First-principles data

Crystal & Space group & Case & Functional & Remark & Result & experiment \\
\hline
Mg₂CdZnSe₄ & R3m & - & SevenNet-l3i5 (machine-learned potential) & - & bulk modulus 46 GPa & - \\
Sr₂ScAuO₆ & Fm3̄m & - & HSE & without LO-TO splitting & highest phonon wavenumber at q = 0 (without LO–TO splitting) 811 cm⁻¹ & - \\
HfZrPt₄Ni₂ & I4/mmm & - & PET-OMat-S (machine-learned potential) & - & heat of formation -0.91 eV atom⁻¹ & - \\
SrSiTeO₆ & P6̄c2 & - & DFT-LDA & - & average electron effective mass 0.52 m₀ & - \\
Rb₅AuO₂Te & P4/mmm & - & PET-OMAD-S (machine-learned potential) & - & c44 6.35 GPa; νH 0.303; longitudinal acoustic velocity (polycrystalline average) 2.839 km s⁻¹; transverse acoustic velocity vT in polycrystalline form 1.509 km s⁻¹; θD from the mean sound velocity 156.6 K & - \\
Ni3Sn & P63/mmc & +1.6% biaxial strain in the (0001) plane & DFT-LDA & - & atomic volume 12.3 A^3/atom & unstrained Ni3Sn (P63/mmc): volume 12.89 Å³/atom (diffraction) \\
Mg4S2SeTe & Amm2 & - & GGA-PBEsol & - & atomic volume 25.9 A^3/atom & - \\
Sc₂O₂Se & P3̄m1 & uniaxial strain ∥ [0001]: -3% & SevenNet-l3i5 (machine-learned potential) & - & lowest ω_opt(Γ) (< 0 if imaginary) 126.7 cm⁻¹ & - \\